First-principles data

crystal; space group; system; measured; functional; remark; calculated band-gap energy [eV]
TiBa2O4; P21/c; -; -; B3LYP; -; 6.0
TaTlS3; Pnma; -; optical gap 0.78 eV (at an unstated temperature); PBE0; -; 1.9
Ti4Sm2BaO12; Pm; -; -; RPBE; 4f levels left out; 2.4
delafossite InAgO2; R-3m; on the r2SCAN structure; band gap 1.9 eV (α, delafossite); HSE06; -; 1.6
rock-salt SrS; -; -; band gap 4.3 eV (face-centred cubic); HSEsol; -; 3.3
AgCs2F4; Cmce; -; AgCs2F4 (phase not stated): optical gap 2.2 eV (charge-transfer absorption, optical absorption); revTPSS; -; 0.5
T′-phase CuNd2O4; -; -; -; SCAN; 4f levels left out; 0.6
SiI4; Pa-3; -; -; HSE06+D3; -; 3.7
Pb2KCl5; P21/c; on the r2SCAN+rVV10 structure; band gap 4.79 eV (monoclinic); r2SCAN0; it relaxed far from the starting structure; 5.6
Al2MgO4 spinel; Fd-3m; on the r2SCAN structure; -; B3LYP; -; 7.7
rhombohedral Sb2Te3; R-3m; on the r2SCAN+rVV10 structure; band gap 0.3 eV (tetradymite, 298 K); CAM-B3LYP; -; 2.3
orthorhombic Ta3N5; -; -; -; vdW-DF2; -; 1.3
KAg2SbS3; P-1; on the r2SCAN structure; -; PBE0; -; 3.3
SnGa2GeS6; Fdd2; -; -; r2SCAN+D4; -; 1.5
Ni3B2O6 kotoite; -; -; -; r2SCAN+D4; -; 2.5
Cr3Si; Pm-3n; -; band gap 0 eV (A15, metallic, no gap); PBE0; -; 0.6
RbTiO5As; Pna21; -; -; B3LYP; -; 5.2
TaCaO2N; Pmc21; on the r2SCAN structure; TaCaO2N (perovskite, Pnma): optical gap 2.4 eV (powder, from absorption onset wavelength, diffuse reflectance); HISS; -; 3.2
B3 BeS; -; -; band gap 5.5 eV; HSE06+D3; -; 4.0
ZnErCsTe3; Cmcm; -; band gap 2.12 eV (approximate value); HSE06; 4f levels left out; 2.2
Cs2CuNbSe4; Fddd; -; -; HSEsol; -; 2.6
WCaO4; I41/a; -; -; PBE0; -; 6.6
cubic RbBH4; F-43m; -; -; optB86b-vdW; -; 5.9
zinc-blende AlN; -; -; band gap 5.34 eV (zinc blende, indirect); rev-vdW-DF2; -; 3.3
B6P; R-3m; -; band gap 3.3 eV (boron carbide type, 300 K, indirect, E perpendicular to c, optical absorption); LAK; -; 2.9
zircon-type VNdO4; -; -; optical gap 3.72 eV (zircon, single crystal, 298 K, UV-vis absorption); HSE06; 4f levels left out; 4.6
ferroelectric TaLiO3; -; on the r2SCAN structure; band gap 4.53 eV (powder, diffuse reflectance); HISS; -; 6.3
diamond (C); -; -; band gap 5.48 eV (diamond, 0 K); HSE06; -; 5.3
Tl6SeI4; P4/mnc; -; band gap 1.86 eV (single crystal, indirect); rev-vdW-DF2; -; 1.4
cubic perovskite SnCsCl3; -; on the r2SCAN+rVV10 structure; band gap 2.83 eV (cubic perovskite, powder, 300 K, UV-visible diffuse reflectance); QSGW; -; 2.5
LuCd4O(BO3)3; Cm; -; -; LDA; -; 2.1
GdFe3(BO3)4; R32; -; -; BEEF-vdW; -; 1.1